First-principles data

When orthorhombic Zr$_{2}$PtPd [Cmmm] is calculated with HSE, the calculated band gap is 0.00 eV.

When Li₂NaInCl₆ [R3] (lattice fixed to that of Li₂AgInCl₆) is calculated with DFT-LDA, the calculated band gap is 3.46 eV.

When monoclinic CdSbBr [P2$_{1}$/m] is calculated with rVV10, the calculated band gap is 0.73 eV.

We ran r²SCAN on Sc3In3TiSe8 [R-3m] and found that its calculated band gap is 0.00 eV.

We ran r²SCAN on tetragonal MoGeAs [P4/nmm] (using the NbGeAs cell parameters) and found that its calculated band gap is 0.00 eV.

We ran HSE on monoclinic GdGeO [C2/m] and found that its calculated band gap is 1.40 eV.

We ran HSE on orthorhombic MgMnPt$_{2}$ [Pmmm] (+2.25% strain applied along the [110] axis) and found that its calculated band gap is 0.00 eV.

We ran HSE on trigonal BaSn$_{2}$S$_{3}$ [P$\bar{3}$m1] and found that its calculated band gap is 1.06 eV.

When rhombohedral TiNiSi$_{4}$ [R$\bar{3}$m] (-0.75% strain applied along the [11$\bar{2}$0] axis) is calculated with HSE, the calculated band gap is 0.00 eV.

We ran r²SCAN+SOC on CaPtAuIn [R3m] (on the lattice of SrPtAuIn) and found that its calculated band gap is 0.00 eV.

We ran MGGAC on rhombohedral Sn$_{2}$STe [R$\bar{3}$m] and found that its calculated band gap is 0.00 eV.

When 4H-SnS$_{2}$ [P6$_{3}$mc] is calculated with r²SCAN+rVV10, the calculated band gap is 1.56 eV. As measured, SnS2 (P63mc) has a band gap of 2.22 eV (4-layer polytype, optical absorption).

When BaCaPtAl [R3m] is calculated with r²SCAN, the calculated band gap is 0.00 eV.

We ran GGA-PBEsol on trigonal Zr$_{2}$O [P$\bar{3}$m1] and found that its calculated band gap is 0.00 eV.

When columbite TiO$_{2}$ (shear strain of +1.8% between the [001] and [100] directions) is calculated with HISS, the calculated band gap is 4.95 eV. Experimentally, TiO2 (Pbcn) has an optical gap of 3.18 eV (nanostructure, roughly, taken as an indirect gap, at an unstated temperature, by EELS and diffuse reflectance, on a nanocrystalline powder).

When Pd6InSb [P-6m2] is calculated with r²SCAN, the calculated band gap is 0.00 eV.

When rhombohedral LiNbO$_{3}$ [R3c] ((11$\bar{2}$0)-plane biaxial strain: -1%) is calculated with evGW@r²SCAN, the calculated band gap is 5.96 eV. When unstrained LiNbO3 (R3c) is measured, the band gap is 4.0 eV (approximate value).

When rhombohedral Al$_{4}$P$_{3}$As [R3m] (under 2 GPa) is calculated with HSE, the calculated band gap is 1.97 eV.

We ran r²SCAN on chalcopyrite BeSiP$_{2}$ and found that its calculated band gap is 1.47 eV.

We ran LDA+U on cubic Mg$_{6}$SiO$_{8}$ [Fm$\bar{3}$m] and found that its calculated band gap is 5.24 eV.

We ran HSE on Hf5Ga2C3 [R-3m] and found that its calculated band gap is 0.00 eV.

We ran DFT-LDA on tetragonal Al$_{4}$GeAs$_{2}$Se [I$\bar{4}$2m] and found that its calculated band gap is 1.15 eV.

We ran GW (G0W0 from r²SCAN) on rhombohedral BaCN$_{2}$ [R$\bar{3}$m] ((0001)-plane biaxial strain: +0.5%) and found that its calculated band gap is 4.62 eV.

We ran r²SCAN+D3(BJ)-ATM on rhombohedral In$_{2}$Al$_{2}$PAs$_{3}$ [R3m] and found that its calculated band gap is 1.27 eV.

When CaCdO2 [P4/mmm] is calculated with HSE, the calculated band gap is 1.79 eV. Experiment gives Cd0.5Ca0.5O (alloy, Fm-3m) an optical gap of 2.83 eV.

When rhombohedral In$_{2}$Al$_{3}$N$_{5}$ [R3m] (under 20 GPa) is calculated with HSE, the calculated band gap is 2.33 eV.

We ran r²SCAN on Hf2ZrTi3N6 [C2/m] (-0.8% uniaxial strain along [100]) and found that its calculated band gap is 0.00 eV.

We ran GGA-PBEsol on Na₂TlPSe₄ [I4̄2m] (6 GPa) and found that its calculated band gap is 1.53 eV.

We ran HSE on rhombohedral RbNaLiSb [R3m] and found that its calculated band gap is 0.64 eV.

When orthorhombic MgCdZnSe$_{3}$ [Imm2] is calculated with HSE, the calculated band gap is 2.28 eV.

When B5N3AsP [Amm2] is calculated with r²SCAN, the calculated band gap is 0.00 eV.

We ran HSE on rhombohedral CaAu$_{4}$Sb$_{2}$ [R$\bar{3}$m] and found that its calculated band gap is 0.00 eV.